Task: estimate the LDA result for a free-standing 2D crystal of ordered Hf0.5Zr0.5SnS4 (with the lattice vectors of HfZrSn2Se8).
Answer: E_vac − E_VBM 6.89 eV

Task: estimate the GGA-PBE result for SnSi5Ge6 in Pm (uniaxial [100] strain of -1.6%) (remark: doubtful: the gap is so narrow that the bands may be inverted).
Answer: directional harmonic mean hole mass ⟨1/m_h*⟩⁻¹ 0.121 m_0

Task: estimate the PBE0@PBE result for In2GeSnO7 in Cm.
Answer: calculated direct band gap 3.958 eV

Q: What does r²SCAN give for ScInGa2O6 in R3 (+1.5% biaxial strain in the (0001) plane, other dimensions held)?
A: The elastic strain energy is 7.439 meV atom⁻¹ and the mean in-plane stress σ_∥ (positive = tensile) is 7.324 GPa.

Task: estimate the GGA-PBEsol result for PdAu in R-3m (+0.75% (10-10) biaxial strain).
Answer: lattice parameter a 2.817 Å, cell length c 13.88 Å, ρ_calc 15.72 g/cm³, mean nearest-neighbour distance 2.817 Å, shortest Au–X distance (X in the first shell) 2.817 Å and maximum first-shell Au–neighbour separation r_max 2.851 Å

Task: estimate the r²SCAN result for ZrSiS in P4/nmm (+2.4% (001) biaxial strain).
Answer: elastic strain energy 17.12 meV atom⁻¹ and mean in-plane stress σ_∥ (positive = tensile) 6.476 GPa

Q: What does GGA-PBEsol give for In3P2As in Imm2?
A: The volume is 26.3 Å³/atom.

Q: What does GGA-PBEsol give for TlGaPAs in Pmm2?
A: The maximum first-shell Tl–neighbour separation r_max is 2.651 Å.

Task: estimate the SevenNet-0 (machine-learned potential) result for Ge2ZrTiO6 in Fm-3m.
Answer: softest optical mode frequency at q = 0 (negative if unstable) -295.6 cm-1

Task: estimate the PET-OMat-S (machine-learned potential) result for FeRh2Pd in P4mm.
Answer: softest optical mode frequency at q = 0 (negative if unstable) 97.10 cm-1

Task: estimate the GGA-PBEsol result for SnSi5C6 in C2 (+2.4% (100) biaxial strain).
Answer: volume 11.6 Å³/atom

Q: What does GGA-PBE give for Nd2Zn3Tl3 in Pmmm (+0.8% biaxial strain in the (010) plane)?
A: The maximum first-shell Zn–neighbour separation r_max is 3.419 Å and the strain along the (010) plane normal is -0.916 %.

As measured, VFeO3 (phase not stated) has a saturation moment per atom of 0.03 μB (4.2 K, at 11 kG, weak net moment, vibrating coil magnetometer).
Task: estimate the GGA-PBE result for VFeO3 in R32.
Answer: net magnetization 0.96 Bohr magnetons per atom

Q: What does GGA-PBEsol give for ordered Ta0.25Nb0.75O2 in Cmmm (remark: doubtful: it includes the strain energy of another functional's geometry)?
A: The enthalpy of formation is -2.63 eV/atom.

Q: What does GGA-PBE give for a free-standing 2D crystal of CuAlAsI (+4.8% equibiaxial in-plane strain) (remark: doubtful)?
A: The elastic strain energy is 25.96 meV atom⁻¹.

Task: estimate the GGA-PBEsol result for PtCuAl4 in P4/mmm.
Answer: enthalpy of formation -0.33 eV/atom

Task: estimate the GGA-PBE result for corundum-type In2O3 (-2% (0001) biaxial strain).
Answer: strain along the (0001) plane normal 2.079 %

Q: What does r2SCAN+rVV10 give for MgIn2H8 in P-3m1?
A: The electron effective mass m* is 0.58 m_0.

Q: What does Stillinger-Weber (force field) give for 8H-ZnS in P63mc (-1% (0001) biaxial strain)?
A: The elastic strain energy is 1.405 meV atom⁻¹ and the mean in-plane stress σ_∥ (positive = tensile) is -1.221 GPa.

Q: What does GGA-PBEsol give for TiGeO4 in Pmn21?
A: The volume is 9.9 Å³/atom.

In experiments on unstrained CdTe (F-43m), the band gap is 1.44 eV.
Q: What does HSE give for zinc-blende CdTe in F-43m (-1% uniaxial strain along [111])?
A: The calculated E_g is 1.38 eV.

Q: What does GGA-PBE give for Ni9Sn2Sb in I4/mmm (uniaxial [100] strain of -3%)?
A: The volume is 12.9 Å³/atom.

Q: What does GGA-PBE give for YAl3N4 in C2/m?
A: The calculated direct band gap is 2.197 eV.

Q: What does GGA-PBEsol give for Cu2NCl in P3m1?
A: The volume is 14.1 Å³/atom.

Experiment gives ZrO2 (monoclinic, P21/c) a smallest direct gap of 5.3 eV (electron energy loss spectroscopy).
Task: estimate the WC result for anatase-type ZrO2 in I41/amd.
Answer: calculated direct band gap 4.115 eV

Q: What does GGA-PBE give for AlLuO3 in P3m1?
A: The enthalpy of formation is -2.97 eV/atom.

Experiment gives SiO2 (P41212) a shear modulus of 39.1 GPa (low cristobalite) and a Young's modulus of 65 GPa (low cristobalite, 296 K).
Q: What does GGA-PBE give for α-cristobalite SiO2 in P41212?
A: The Voigt–Reuss–Hill shear modulus is 41.27 GPa, the modulus of elasticity (Hill average) is 64.15 GPa and the total-energy difference E − E_P213 is -2.23 meV atom⁻¹.

Task: estimate the revPBE result for a sheet of Sb2SeTe2 (+2% biaxial strain in its plane).
Answer: elastic strain energy 4.882 meV atom⁻¹ and average in-plane stress σ_2D (+ tensile, − compressive) 1.399 N/m

Task: estimate the HSE06@PBE result for ordered Ba0.5Sr0.5ZrO3 in Fm-3m (under 16 GPa).
Answer: calculated E_g 5.32 eV

Task: estimate the rev-vdW-DF2 result for Ge2ZnO3 in P4mm.
Answer: volume 14.9 Å³/atom

Task: estimate the GGA-PBE result for ScInAl2O6 in R3.
Answer: ρ_calc 4.856 g/cm³, mean nearest-neighbour distance 1.944 Å, lattice parameter a 5.105 Å, cell length c 14.08 Å and mean bond length between the In site and its 6 nearest neighbours 2.223 Å

Q: What does WC give for RuFe2Pd in P4/mmm (remark: not the ground state)?
A: The calculated E_g is 0.00 eV.